KScO2 in R-3m by r2SCAN meta-GGA => magnetic moment per atom 0.00 μB/atom
Zn2GeSiN4 in P21 by HSE06 hybrid DFT => computed energy gap 4.13 eV
stannite Cu$_{2}$ZnSiTe$_{4}$ in I$\bar{4}$2m by r2SCAN meta-GGA => modulus of rigidity 28 GPa, E-modulus 72 GPa
usovite (Ba$_{2}$CaMgAl$_{2}$F$_{14}$) by HSE06 hybrid DFT => computed lowest direct bandgap 9.75 eV
In$_{2}$GeTe in I$\bar{4}$2d by HSE06 hybrid DFT => computed energy gap 0.41 eV
argutite (germanium(IV) oxide), gap: G0W0, wavelength: 589, thickness: 500 by r2SCAN meta-GGA => computed Kane energy at the minimum direct band gap 0.00 eV
MnCo$_{3}$Si$_{4}$(3$\bar{1}$$\bar{2}$1) in R3 by r2SCAN meta-GGA => E$_{surf}$ 2.04 J/m²
BaSn$_{3}$S$_{4}$ in Pm by HSE06 hybrid DFT => computed energy gap 1.27 eV
Y$_{2}$In in P6$_{3}$/mmc by r2SCAN meta-GGA (remark: the magnetic order is undecided) => maximum atomic magnetic moment μ$_{max}$ 0.34 μ_B, saturation magnetic polarisation J$_{s}$ 0.00 T, absolute spin polarisation at the Fermi level 0.00 %, energy of the lowest non-ferromagnetic order relative to the ferromagnetic state -3 meV per magnetic atom
trichlorotriazine(0 0 1) in C2/c by r2SCAN+D4 => E$_{surf}$ 0.09 J/m²
InAsTe3 in R3m by optB86b-vdW => crystallographic density D$_{x}$ 6.48 g/cc, ΔE vs. competing phases 21 meV per atom
Sr$_{2}$MgP$_{2}$ in Cmc2$_{1}$ by the RPA on formation and cohesion (on r2SCAN's orbitals) => E$_{f}$ (RPA) -1.22 eV/atom, atomisation energy per atom within the random phase approximation (RPA) 3.45 eV/atom
Rb$_{2}$CaF$_{4}$(0 0 1) in I4/mmm by r2SCAN+rVV10 => E$_{surf}$ 0.30 J/m²
wurtzite AlN in P63mc by r2SCAN+rVV10 => average volume per atom 10.3 A^3/atom; vs expt.: volume 10.43 Å³/atom (diffraction)
Y$_{3}$NTe$_{3}$ in P2$_{1}$/c by r2SCAN+rVV10 => modulus of rigidity 24 GPa, E-modulus 62 GPa
SrAlIO$_{6}$ in P$\bar{3}$1c by r2SCAN meta-GGA => average volume per atom 13.2 A^3/atom
HfTa$_{2}$N in P4/nmm by PBEsol+DMFT at 600 K with a fixed double counting, paramagnetic => PM-state E$_{gap}$ (DMFT) 0.0 eV, correlation-induced mass enhancement calculated with DMFT 1.06, DMFT Sommerfeld coefficient C$_{el}$/T per formula unit 6.4 mJ/(mol K²), maximum instantaneous local moment along a single axis (DMFT) 1.68 μ_B, largest long-lived local moment of the paramagnet along a single axis from dynamical mean-field theory 0.11 μ_B
NaGaSi$_{2}$O$_{6}$ clinopyroxene by a learned potential, Reuss's bound at 300 K, on a structure that the potential relaxed and DFT didn't => MLIP-predicted bulk modulus (Reuss average) at 300 K 127.9 GPa; vs expt.: bulk modulus 122 GPa (clinopyroxene, 300 K)
Ag$_{2}$NiCl$_{4}$ in Imma by HSE06 hybrid DFT => computed energy gap 2.96 eV
cubic SrVO3 in Pm-3m by r2SCAN meta-GGA => K$_{0}$ 198 GPa
B2 TiOs in Pm$\bar{3}$m by r2SCAN meta-GGA => crystallographic density D$_{x}$ 13.52 g/cc, ΔE vs. competing phases -275 meV per atom, energy of cohesion 7.21 eV/atom, density of states at the Fermi level 0.16 per eV per atom
Hf$_{7}$N$_{8}$ in P$\bar{1}$ by r2SCAN meta-GGA => computed energy gap 0.00 eV
zircon scandium orthovanadate by r2SCAN meta-GGA => K$_{0}$ 164 GPa; vs expt.: bulk modulus 178 GPa (zircon, 300 K, high-pressure powder XRD)
Ti$_{6}$Ge$_{5}$ in Ibam by derived from the RPA on the volume (on r2SCAN's orbitals) => theoretical density from the RPA equilibrium volume 6.187 g/cc